DFT results

Measurements on BaTiO3 (Amm2) find a highest zone-centre phonon of 532 cm⁻¹ (Raman scattering). According to PBEsol, orthorhombic barium metatitanate (remark: without LO-TO splitting) has a maximum zone-center phonon frequency (no LO-TO splitting) of 513 cm^-1.

According to LDA, lithium hexafluoroarsenate(V) (LiAsF6) (space group R-3, #148) has a theoretical bandgap energy of 4.7 eV.

According to PBE, TaPO (space group P21/c, #14) has a density of electronic states g(E) within roughly 0.4 eV on either side of the Fermi level of 0.352 states/eV per atom.

According to PBEsol, ordered Si0.125Ge0.875 (space group P3m1, #156) has a mean atomic volume of 23 Å³ per atom.

According to revPBE, TaVC2 (space group P3m1) has a magnetization M of 0.1 μB/atom.

According to HSE06, ordered Sn0.5Ge0.5O2 (space group Cmmm, #65) (same cell size and shape as TiGeO4) has a theoretical bandgap energy of 4.0 eV.

According to rSCAN, ordered BaZr0.5Ti0.5O3 (space group P4mm, #99) (remark: doubtful: it includes the strain energy of another functional's geometry) has an E_form of -3.5 eV/atom.

According to PBEsol, a nanosheet of NbMoTe4 (biaxial strain ε∥ = +2%) has an average nearest-neighbor distance of 2.731 Å, a thickness between the outermost atoms of 3.749 Å, a minimum first-shell distance around Nb of 2.772 Å and a longest Nb bond length in the first coordination shell of 2.796 Å.

Measurements on unstrained ZnCr2S4 (kalininite, spinel, Fd-3m) find a density of 4.045 g/cm³ (natural mineral with minor Cu, V and Sb, calculated from X-ray cell). At the PBE level, kalininite (zinc thiochromite) (-0.5% uniaxial deformation along [001]) shows a ρ of 3.920 g/cm3, an average nearest-neighbor distance of 2.368 Å, a minimum first-shell distance around Cr of 2.404 Å, a longest Cr bond length in the first coordination shell of 2.408 Å and a mean strain normal to the load axis of 0.167 %.

At the PBE level, CsAuCuCl3 (space group Ama2, #40) (uniaxial [100] strain of +1.6%, laterally clamped) shows an average nearest-neighbor distance of 2.550 Å, a minimum first-shell distance around Cu of 2.261 Å and a longest Cu bond length in the first coordination shell of 2.261 Å.

According to rSCAN, ordered Sn0.5Si0.5O2 (space group P21, #4) (remark: doubtful) has a hole eff. mass (directional harmonic avg.) of 5.585 m0.

At the vdW-DF-cx level, Pd3Bi2AlBr2 (space group I-4m2, #119) shows a density of electronic states g(E) within roughly 0.2 eV on either side of the Fermi level of 0.319 states/eV per atom.

According to rSCAN, tungstia (WO3) (space group Pm-3m, #221) (-3% equibiaxial strain in (110)) has an energy difference ΔE with respect to the unstrained lattice of 39.89 meV atom⁻¹ and a mean in-plane stress (negative in compression) of -15.88 GPa.

At the PBEsol level, InAsAl2N4 (space group P-42m, #111) shows a mean atomic volume of 13 Å³ per atom.

According to PBE, a nanosheet of molybdenum(IV) selenide (MoSe2) (biaxial strain ε∥ = +1.5%) has a workfunction of 5.2 eV.

At the PBE+D3(BJ) level, hexagonal tripotassium antimonide (remark: doubtful) shows a hole eff. mass (directional harmonic avg.) of 1.338 m0.

At the PBEsol level, ordered In0.5Al0.5YN2 (space group P3m1, #156) (+1% equibiaxial strain in (0001)) shows an electron effective mass m* of 0.16 m0.

According to LDA, Mo3Ag (space group Pm-3m, #221) has a density of electronic states g(E) within roughly 0.2 eV on either side of the Fermi level of 0.598 states/eV per atom and a ⟨vF⟩ of 6.422 10⁵ m/s.

According to HSE06, Sn2TiSiO8 (space group I-4m2, #119) has a theoretical bandgap energy of 4.0 eV.

At the PET-OMat-S (machine-learned potential) level, ZrSiC2 (space group P3m1, #156) (remark: without LO-TO splitting) shows a maximum zone-center phonon frequency (no LO-TO splitting) of 796 cm^-1.

Experiment gives unstrained AlAs (F-43m) an electron mass of 0.35 m_e (density-of-states, approximate). At the PBE level, aluminium arsenide (AlAs) (+3% [001]/[110] shear strain) (remark: doubtful) shows an electron effective mass m* of 0.32 m0.

According to PBEsol, Cu3FeSi4 (space group R3, #146) has a density of electronic states g(E) within roughly 0.2 eV on either side of the Fermi level of 0.443 states/eV per atom.

At the GW (G₀W₀@PBE) level, SnSi2Ge3 (space group Imm2) (+1% uniaxial strain along [001]) shows a theoretical direct band gap of 1.018 eV.

At the PBE level, Ti3Pd4NiSi8 (space group Pm, #6) (-0.5% uniaxial deformation along [100]) shows a cell parameter a of 4.902 Å, a length of lattice vector b of 3.587 Å, a c-axis lattice parameter of 13.45 Å, a ρ of 6.043 g/cm3, an average nearest-neighbor distance of 2.436 Å and a minimum first-shell distance around Si of 2.349 Å.